Simulation summary

According to r²SCAN, ordered MgSe0.5Te0.5 [#156] has a lowest optical phonon at the zone centre (negative if imaginary) of 51.09 cm⁻¹, a mean lattice thermal conductivity at 300 K of 12.65 W/(m K), a lattice thermal conductivity across the c axis at 300 K of 13.43 W/(m K), a lattice thermal conductivity along the c axis at 300 K of 11.08 W/(m K) and a mean lattice thermal conductivity at 300 K with a single isotope of each element of 13.40 W/(m K).

According to TM, Mg2CdTeSe2 [Cc] has a volume of 29 Å³/atom.

At the PBEsol+DMFT level, ZrRuRhGa [F-43m] shows a largest lasting moment of a d shell in the paramagnet of 0.027 μB, a largest instantaneous moment of a d shell of 1.441 μB and a mass enhancement of the quasiparticles of 1.107.

At the MACE-MPA-0 (machine-learned potential) level, NbTaGe [#69] shows a volume of 17 Å³/atom.

At the HSE06+D3(BJ) level, Sn3PtS6Se2 [#156] (+2.4% uniaxial strain along [11-20], other dimensions held) shows a calculated band gap of 0.8 eV.

According to r²SCAN, Ni2CuAl [#123] has a formation energy of -0.4 eV/atom. When Ni2CuAl (alloy, Pm-3m) is measured, the formation enthalpy is -155.6 kJ/mol (high-temperature direct reaction calorimetry).

According to BEEF-vdW, NaGaAs [C2/m] (-2% biaxial strain in the (001) plane) has an energy relative to the unstrained cell of 4.685 meV/atom and a mean in-plane stress, positive in tension of -1.450 GPa.

According to TM, Cu2AgVTe4 [#111] has a hole mass (harmonic mean over directions) of 0.414 m_e.

According to PET-OMat-S (machine-learned potential), gallium monoarsenide [#136] (+3.6% biaxial strain in the (001) plane, other dimensions held) has a lowest optical phonon at the zone centre (negative if imaginary) of 39.14 cm⁻¹.

At the MEAM (force field) level, Pt2Cu3 [#166] (+2.4% biaxial strain in the (0001) plane) shows a volume of 14 Å³/atom.

At the HSE06 level, TaMoSi2C4 [P3m1] (at 4 GPa) shows a volume of 12 Å³/atom.

According to r2SCAN+rVV10, Zr6Sn2O [#225] has a density of states within about 0.2 eV of the Fermi level of 1.021 states/eV per atom.

At the PBEsol level, BaIn2TeSe3 [#5] shows a static dielectric constant of 13.

According to PET-OMat-S (machine-learned potential), Zn3Al2O6 [#160] has a lowest optical phonon at the zone centre (negative if imaginary) of 60.26 cm⁻¹, a mean lattice thermal conductivity at 300 K of 11.04 W/(m K), a lattice thermal conductivity across the c axis at 300 K of 12.32 W/(m K), a lattice thermal conductivity along the c axis at 300 K of 8.470 W/(m K) and a mean lattice thermal conductivity at 300 K with a single isotope of each element of 11.46 W/(m K).

According to PBEsol, Cu2AgB [#160] has an elastic constant C33 of 228.8 GPa, an elastic constant C44 of 39.31 GPa, a Drude plasma energy (mean over directions) of 6.492 eV, a Drude plasma energy (in the basal plane) of 6.653 eV, a Drude plasma energy (along c) of 6.158 eV and a resistivity times mean free path, ρλ (mean over directions) of 9.782 10⁻¹⁶ Ω m².

At the WC level, Ti2GaAl [Fm-3m] shows a density of states within about 0.2 eV of the Fermi level of 1.296 states/eV per atom and a mean Fermi velocity of 2.487 10⁵ m/s.

At the PBEsol level, SrCaSb [I4/mmm] (at 2 GPa) shows a volume of 32 Å³/atom.

According to PBEsol, Li2ZnSnS4 [I-42m] has a long-wavelength refractive index (mean over directions) of 2.300.

According to LDA, NiGaO3 [P63/mmc] (+1% biaxial strain in the (11-20) plane, other dimensions held) has a density of states within about 0.2 eV of the Fermi level of 0.265 states/eV per atom, a spin polarisation near the Fermi level of 97.80 % and a largest spin moment on one atom of 0.731 μB.

At the r²SCAN level, ordered Mg0.2Hg0.8S [#160] (remark: without LO-TO splitting) shows a highest zone-center phonon of 356 cm-1.

According to PBEsol, ordered AlAs0.5Sb0.5 [#115] (+2.4% biaxial strain in the (001) plane) has a lowest optical phonon at the zone centre (negative if imaginary) of 76.45 cm⁻¹, a mean lattice thermal conductivity at 300 K of 35.66 W/(m K), a lattice thermal conductivity across the c axis at 300 K of 38.16 W/(m K), a lattice thermal conductivity along the c axis at 300 K of 30.64 W/(m K) and a mean lattice thermal conductivity at 300 K with a single isotope of each element of 36.26 W/(m K).

At the r²SCAN level, Ti2CuGe [#123] (+0.5% biaxial strain in the (001) plane) (remark: without LO-TO splitting) shows a highest zone-center phonon of 326 cm-1.

At the HISS level, ordered Sn0.25Ge0.375Si0.375 [#38] shows a hole mass (harmonic mean over directions) of 0.134 m_e.

According to r2SCAN+rVV10+SOC, Ir2TiAl4 [#166] has a formation energy of -0.9 eV/atom.